| formula | space group | system | theory | remark | result | measured |
|---|---|---|---|---|---|---|
| LiBiOSe | P4/nmm, #129 | - | MACE-MPA-0+D3(BJ) (machine-learned potential) | - | volume 17.4 Å³ per atom | - |
| HfSe | P63/mmc | - | DFT (PBEsol) | doubtful | density of states within about 0.2 eV of the Fermi level 0.325 states/eV per atom; mean Fermi velocity 4.346 10⁵ m/s | - |
| Ti3AgN | P63/mmc | - | MS2 | - | energy of formation -0.74 eV per atom | - |
| ordered CdS0.6Se0.2Te0.2 | R3m, #160 | - | DFT (r2SCAN) | doubtful: the gap is so narrow that the bands may be inverted | mean electron mass 0.11 electron masses | - |
| CoB2O4 | C2/c, #15 | - | hybrid DFT (HSE06) | not the ground state | lattice constant a 9.366 Å; lattice constant b 5.585 Å; lattice constant c 4.431 Å; density 4.340 g/cm³; mean distance to the nearest neighbour 1.548 Å; β of the conventional cell 107.4 ° | a = 9.346, b = 5.62, c = 4.433 Å (on the paper's own axes) |
| scandium rubidium oxide (ScRbO2) | R-3m, #166 | - | DFT (PBEsol) | - | lowest optical phonon at the zone centre (negative if imaginary) -107.8 cm⁻¹ | - |
| yttrium scandium vanadium oxide (YScV2O8) | I-4m2, #119 | - | DFT (r2SCAN) | - | hole mass (harmonic mean over directions) 4.080 m_e; shear modulus (Hill average) 56.51 GPa; Young's modulus (Hill average) 150.7 GPa; highest zone-centre vibration of the computed cell 941.1 cm⁻¹; energy of mixing from YVO4 and ScVO4 in the I41/amd structure 15.57 meV/atom; Poisson's ratio (Hill average) 0.333 | - |
| ordered CsSi0.5Ge0.5H3 | Pm, #6 | - | hybrid DFT (HSE06) | - | theoretical smallest direct gap 3.198 eV | - |
| ordered Cd0.5Hg0.5Se0.75Te0.25 | P3m1, #156 | - | TASK | - | mean electron mass 0.05 electron masses | - |
| CaRhO6Br | P312, #149 | - | LAK | - | energy of formation -1.01 eV per atom | - |
| Cu-Ag compound Cu5Ag | P-6m2, #187 | - | EAM (force field) | - | shear modulus (Hill average) 22.32 GPa; Young's modulus (Hill average) 62.92 GPa; elastic constant C11 140.4 GPa; elastic constant C12 109.1 GPa; elastic constant C13 83.31 GPa; elastic constant C33 217.2 GPa | - |
| SiO2 | P21/c, #14 | (001) plane strained biaxially by -1.6% | DFT (PBEsol) | without LO-TO splitting | top optical phonon 1190 cm⁻¹ | unstrained SiO2 (rutile (stishovite), P42/mnm): highest zone-centre phonon = 967 cm⁻¹ (Raman scattering) |
| titanium iridium germanide (TiIrGe) | P-6m2, #187 | uniaxial strain ∥ [0001]: +1.5% | PET-OMat-S (machine-learned potential) | - | lowest optical phonon at the zone centre (negative if imaginary) 103.3 cm⁻¹ | - |
| Ni-Cu-Al compound Ni2CuAl | I4/mmm, #139 | (001) plane strained biaxially by -0.5% | DFT (r2SCAN) | without LO-TO splitting | top optical phonon 337 cm⁻¹ | - |
| zirconium nickel boride (ZrNiB4) | Cmmm, #65 | - | WC | - | density of states within about 0.4 eV of the Fermi level 0.302 states/eV per atom | - |
| Sc2CuAgSn2S6 | Cm, #8 | - | DFT (r2SCAN) | without LO-TO splitting | top optical phonon 354 cm⁻¹ | - |
| Sr2O5I | C2, #5 | - | hybrid DFT (HSE06) | - | volume 18.4 Å³ per atom | - |
| Al2GeTe | I-42d | - | DFT (r2SCAN) | - | static permittivity 12.4 | - |
| sodium cesium niobium oxide (Na2CsNbO4) | I-42m, #121 | (001) plane strained biaxially by -3% | hybrid DFT (HSE06) | - | theoretical smallest direct gap 5.414 eV; energy relative to the unstrained cell 8.644 meV/atom; mean in-plane stress, positive in tension -2.533 GPa | - |
| ordered Ti5Al0.5Ga0.5 | C2/m, #12 | - | TM | - | volume 16.5 Å³ per atom | - |
| gold nickel oxide (AuNiO2) | P63/mmc, #194 | at the lattice parameters of AuRhO2 | MACE-MPA-0 (machine-learned potential) | - | lowest optical phonon at the zone centre (negative if imaginary) 57.93 cm⁻¹ | - |
| Ge6SSeTe4 | P3m1, #156 | (0001) plane strained biaxially by -1% | r²SCAN+rVV10 | - | energy relative to the unstrained cell 1.595 meV/atom; mean in-plane stress, positive in tension -1.014 GPa | - |
| full-Heusler LiIrGa2 | - | - | PET-OMat-S (machine-learned potential) | - | volume 14.2 Å³ per atom | volume = 13.53 Å³/atom (diffraction) |
| ordered Cs0.5Rb0.5Te | Pmc21, #26 | (001) plane strained biaxially by +1% | DD-r²SCANH | - | theoretical band gap 2.42 eV | - |
| Mg-Pd-Ag compound MgPd3Ag2 | P-3m1, #164 | - | DFT (r2SCAN) | - | volume 15.9 Å³ per atom | - |
| ordered Cd0.2Hg0.4Zn0.4S | R3m, #160 | - | vdW-DF | - | energy of formation -0.68 eV per atom | - |
| bismuth aluminum selenide (Bi3AlSe6) | R3m, #160 | - | HSE06+D3(BJ) | - | theoretical smallest direct gap 0.838 eV; hole mass (harmonic mean over directions) 0.224 m_e | - |
| Cd-Cu compound CdCu4 | I4/m, #87 | - | hybrid DFT (HSE06) | - | energy of formation 0.02 eV per atom | - |
| MgGeO3 | Cmcm | on the lattice of MgSiO3 | HSE06+BSE | - | refractive index at 589 nm with excitons 1.863 | unstrained MgGeO3 (phase not stated): refractive index = 1.741 (at 589 nm, least principal value) |
| barium zirconium oxide (BaZrO3) | I4/mcm, #140 | under biaxial strain of +3% in the (001) plane, other dimensions fixed | r²SCAN-L | - | theoretical band gap 3.14 eV | unstrained BaZrO3 (Pm-3m): band gap = 5.1 eV (powder, UV-vis diffuse reflectance) |
| In2Ga4PAs5 | Pmm2, #25 | uniaxial strain ∥ [001]: -3.6% | B3LYP | - | theoretical smallest direct gap 0.803 eV; energy relative to the unstrained cell 7.571 meV/atom; uniaxial stress, positive in tension -2.569 GPa | - |
| Ga4NP2As | Cm, #8 | - | GFN1-xTB (tight binding) | - | volume 20.2 Å³ per atom | - |